Simulation summary

PBE+D3 gives alpha-InCl [P2_13] a computed least direct gap of 2.06 eV.

vdW-DF3-opt2 gives Cr3Si [Pm-3n] a volume of 11.3 Å³ per atom. In the lab, it shows a volume of 11.81 Å³/atom (diffraction).

r2SCAN0 predicts that GaInO3 II has a volume of 11.2 Å³ per atom. Measurements on it find a volume of 11.42 Å³/atom (diffraction).

optB88-vdW predicts that filled skutterudite Ru4LaP12 has a magnetic moment of 0.00 μB per atom.

QSGW gives VCuRb2S4 [Fddd] (r2SCAN+rVV10 optimized structure) a computed least direct gap of 3.17 eV.

r2SCAN gives A15 Zr3Au [Pm-3n] a formation energy of -0.38 eV per atom.

PBE+D3 gives N6H24Sb4S3O12F12 [P3] a computed least direct gap of 4.14 eV.

r2SCAN gives chalcopyrite GaLiTe2 a volume of 30.0 Å³ per atom.

PBE0 predicts that InAs has a volume of 28.4 Å³ per atom. Experiment gives it a volume of 27.79 Å³/atom (diffraction).

RPBE predicts that perovskite ZrBaS3 has a static dielectric constant of 144.0. Experimentally, it has a static permittivity of 80 (distorted perovskite (GdFeO3 type), single crystal, impedance spectroscopy).

MS2 gives zircon-type VHoO4 an elastic constant C33 of 316 GPa, an elastic constant C44 of 46.2 GPa and an elastic constant C66 of 19.6 GPa. Experiment gives VHoO4 (I41/amd) a C33 of 310.5 GPa, a C44 of 48.5 GPa and a C66 of 16.07 GPa.

vdW-DF-cx gives Cu12Sb4S13 [I-43m] a lattice constant a of 10.232 Å. Measurements on it find a = 10.327 Å (tetrahedrite).